DFT results

Crystal, Space group, System, Functional, Remark, Result, experiment
SrAlSiH, P3m1, -2.25% biaxial strain in the (0001) plane, DFT (PBEsol), -, volume 17.8 Å³/atom, -
VC2, P6/mmm, on the lattice of VB2, DFT (PBEsol), -, mean distance to the nearest neighbour 1.908 Å; mean distance from the C site to its 3 nearest neighbours 1.722 Å, -
trigonal TiSiC2, "P3m1, trigonal", -, DFT (PBEsol), -, volume 11.5 Å³/atom, -
trigonal Cu2Al3, "P-3m1, trigonal", -1% (0001) biaxial strain, PET-MAD-S 1.6 (machine-learned potential), -, volume 14.4 Å³/atom, -
cubic BaF2, Fm-3m, -1.2% uniaxial strain along [001], DFT (PBEsol), -, "energy relative to the unstrained cell 0.640 meV/atom; uniaxial stress, positive in tension -0.794 GPa", -
B2 HfRu, "Pm-3m, cubic", -, DFT (PBEsol), -, lattice constant a 3.203 Å; density 14.13 g/cm³; mean distance to the nearest neighbour 2.774 Å, a = 3.225 Å (diffraction)
rock salt lithium chloride, -, -, HSE06 hybrid DFT, -, computed band gap 7.95 eV, band gap = 9.4 eV (NaCl structure)
cubic RhIn3, "Pm-3m, cubic", -, DFT (PBE), doubtful, density of states within about 0.2 eV of the Fermi level 0.683 states/eV per atom, -
RuCoSi2, P4/mmm, -, DFT (PBE), -, formation energy -0.47 eV/atom, -
rutile SnO2, P42/mnm, -3% biaxial strain in the (001) plane, DFT (PBEsol), -, lowest optical phonon at the zone centre (negative if imaginary) 64.88 cm⁻¹, -
Mg3ZnS4, P-43m, -, HSE06 hybrid DFT, doubtful: it includes the strain energy of another functional's geometry, energy of mixing from ZnS and MgS in the F-43m structure 7.103 meV/atom, -
cubic titanium nickel stannide, "F-43m, cubic", in the HfNiSn lattice, PW91, -, net magnetic moment 0.00 μB/atom, -
rock salt lanthanum monosulphide, -, -, r2SCAN meta-GGA, -, formation energy -2.46 eV/atom, "formation enthalpy = -455 kJ/mol (298 K, thermochemical tables)"
LaMg2Ge2, P-3m1, -, DFT (PBEsol), -, "resistivity times mean free path, ρλ (in the basal plane) 15.43 10⁻¹⁶ Ω m²; resistivity times mean free path, ρλ (along c) 15.78 10⁻¹⁶ Ω m²; Poisson's ratio (Hill average) 0.296; longitudinal speed of sound in a polycrystal 4.546 km/s; transverse speed of sound in a polycrystal 2.448 km/s; elastic Debye temperature 280.2 K", -
hexagonal SiSn, "P-6m2, hexagonal", "ε_biax = -2.4% in the (0001) plane, all other strains zero", PBE+D3(BJ), -, "energy relative to the unstrained cell 15.58 meV/atom; mean in-plane stress, positive in tension -4.027 GPa", -
rock salt yttrium monoselenide, -, -, DFT-LDA, -, volume 22.5 Å³/atom, volume = 23.19 Å³/atom (diffraction)
rock salt tantalum(IV) carbide, -, +1.6% (001) biaxial strain, MACE-MPA-0 (machine-learned potential), -, "energy relative to the unstrained cell 14.01 meV/atom; mean in-plane stress, positive in tension 12.12 GPa", -
thallium indium sulfide-III, "P6_3/mmc, hexagonal", -, PET-OMat-S (machine-learned potential), -, mean lattice thermal conductivity at 300 K 1.014 W/(m K); lattice thermal conductivity across the c axis at 300 K 1.137 W/(m K); lattice thermal conductivity along the c axis at 300 K 0.770 W/(m K); mean lattice thermal conductivity at 300 K with a single isotope of each element 1.015 W/(m K), -
tetragonal KMgBi, "P4/nmm, tetragonal", -, DFT (PBEsol), without LO-TO splitting, highest zone-center phonon frequency 249 cm-1, -
wurtzite AlN, P63mc, +1.5% biaxial strain in the (0001) plane, DFT (PBEsol), -, hole mass (harmonic mean over directions) 0.637 m_e; shear modulus (Hill average) 116.8 GPa; Young's modulus (Hill average) 289.4 GPa; elastic constant C11 353.9 GPa; elastic constant C12 116.3 GPa, "unstrained AlN (P63mc): shear modulus = 131 GPa (ceramic, average over several tests, plate impact tests), Young's modulus = 320 GPa (ceramic), C11 = 410 GPa, C12 = 148.5 GPa (single crystal, 300 K)"
lithium fluoride, -, "ε_biax = +1% in the (111) plane, all other strains zero", PBEsol+D3(BJ), doubtful, hole mass (harmonic mean over directions) 2.295 m_e, -
trigonal SrAlGeH, "P3m1, trigonal", -1% (0001) biaxial strain, DFT (PBEsol), -, strain normal to the (0001) plane 0.776 %, -
Mg3Sb2, P-3m1, +1% uniaxial strain along [11-20], r2SCAN meta-GGA, -, mean transverse strain -0.311 %, -
cubic Zn4Se3O, "P-43m, cubic", -, PET-OMAD-S (machine-learned potential), -, bulk modulus 78 GPa, -
trigonal Y3Mg2Tl, "P-3m1, trigonal", -, DFT-LDA, -, computed band gap 0.00 eV, -
cubic potassium vanadium trifluoride, "Pm-3m, cubic", in the KMgF3 lattice, WC, -, net magnetic moment 0.60 μB/atom, -
tetragonal B2NP, "P-4m2, tetragonal", -1.5% (001) biaxial strain, GFN1-xTB (tight binding), -, volume 8.6 Å³/atom, -
rock-salt BaSe, Fm-3m, -, DFT (PBEsol), -, mean lattice thermal conductivity at 300 K 8.192 W/(m K); mean lattice thermal conductivity at 300 K with a single isotope of each element 8.403 W/(m K), -
Cu3Sn, P63/mmc, -, DFT (PBEsol), -, phonon-limited resistivity at 300 K 6.8 μΩ cm, "Cu3Sn (Cmcm): resistivity = 8.93 μΩ cm (polycrystal, 295 K, van der Pauw)"
zinc-blende GaAs, F-43m, +2.25% shear strain between [110] and [001], DFT (PBEsol), -, energy relative to the unstrained cell 1.918 meV/atom; shear stress 1.196 GPa, -
zinc monoselenide, -, -, DFT (PBE), -, volume 23.7 Å³/atom, volume = 22.55 Å³/atom (diffraction)
rhombohedral HgZnSeTe, "R3m, rhombohedral", -, DFT-LDA, -, volume 27.2 Å³/atom, -